Simulation summary

At the r2SCAN level, ordered Ca2Si0.5Ge0.5 in R-3m shows an average volume per atom of 30.8 Å³/atom.
At the MACE-MPA-0+D3(BJ) (machine-learned potential) level, In5SnSb3Te in P1 shows an average volume per atom of 35.1 Å³/atom.
At the HISS level, Hf3N in R-3c shows an average volume per atom of 17.4 Å³/atom.
According to EAM (force field), W3Ti2 in R-3m ((0001) in-plane biaxial strain of +3%) has an average volume per atom of 17.5 Å³/atom.
At the r2SCAN level, L12 Pd3Ti ((111) in-plane biaxial strain of -0.75%) shows an average volume per atom of 14.6 Å³/atom. As measured, unstrained Pd3Ti (Pm-3m) has a volume of 13.94 Å³/atom (diffraction).
According to EAM (force field), CuPt7 in Fm-3m has an average volume per atom of 14.5 Å³/atom. In the lab, CuPt7 (Fm-3m) shows a volume of 14.77 Å³/atom (diffraction).
According to revTPSS, InAl3Sb2P2 in P3m1 has an average volume per atom of 26.1 Å³/atom.
At the MACE-MPA-0 (machine-learned potential) level, GaNi6Nb in P4/mmm shows an average volume per atom of 11.9 Å³/atom.
At the SevenNet-0 (machine-learned potential) level, AlPtZr in P6_3/mmc shows an average volume per atom of 17.5 Å³/atom.
At the PBEsol level, Ge8SiC in Imm2 ((001) in-plane biaxial strain of -3.6%) shows an average volume per atom of 19.2 Å³/atom.
According to PET-MAD-S 1.6 (machine-learned potential), Hf2N2S in P63/mmc has an average volume per atom of 14.2 Å³/atom.
At the PBEsol level, VTi3O6 in R3 shows an average volume per atom of 10.0 Å³/atom.
According to MACE-MPA-0 (machine-learned potential), SnPbGe2 in Pmc21 has an average volume per atom of 30.2 Å³/atom.
At the LDA level, Sn2Se3 in C2/m shows an average volume per atom of 24.5 Å³/atom.
According to HSE06, Ga5PAs2Sb2 in Imm2 has an average volume per atom of 24.7 Å³/atom.
At the r2SCAN level, Ag2KCsTe2 in P-3m1 shows an average volume per atom of 34.7 Å³/atom.
At the r2SCAN level, HgCaI2 in R-3m shows an average volume per atom of 43.4 Å³/atom.
According to PBEsol, InK2CsCl4 in P2/m has an average volume per atom of 33.1 Å³/atom.
According to AM05, Fr6Se2IBr in P-6m2 has an average volume per atom of 61.2 Å³/atom.
According to PBEsol, Rb5LiO6 in Imm2 has an average volume per atom of 20.6 Å³/atom.
According to HSE06, scheelite-type WCaO4 has an average volume per atom of 13.2 Å³/atom. In the lab, it shows a volume of 13.04 Å³/atom (298 K, diffraction).
According to HISS+SOC, NiTe in Cmcm has an average volume per atom of 19.0 Å³/atom. When NiTe (P63/mmc) is measured, the volume is 18.15 Å³/atom (diffraction).
At the r²SCAN+D3(BJ)-ATM level, MgK2SiS4 in I-42m shows an average volume per atom of 22.9 Å³/atom.
At the PBEsol level, rock-salt InAs in Fm-3m (+1% biaxial strain in the (001) plane) shows an average volume per atom of 22.9 Å³/atom. As measured, unstrained InAs (F-43m) has a volume of 27.79 Å³/atom (diffraction).
At the r2SCAN level, Ga2In2NP2As in Pmm2 shows an average volume per atom of 20.7 Å³/atom.
At the HSE06 level, AlHfTi6 in P-6m2 ((0001) in-plane biaxial strain of -0.5%) shows an average volume per atom of 17.5 Å³/atom.
At the HSE06 level, Cu7Ag in P4/mmm shows an average volume per atom of 12.7 Å³/atom.
According to LDA, MgRbSb in P4/nmm has an average volume per atom of 31.8 Å³/atom.
According to MACE-MPA-0 (machine-learned potential), BiHgOS in C2 has an average volume per atom of 22.9 Å³/atom.
According to PBEsol, SnHf3 in P6_3/mmc has an average volume per atom of 20.9 Å³/atom.
According to MACE-MPA-0 (machine-learned potential), TaY3S7 in Cmcm has an average volume per atom of 23.1 Å³/atom.
At the MACE-MPA-0 (machine-learned potential) level, Sc6TeO12 in R-3 shows an average volume per atom of 11.8 Å³/atom.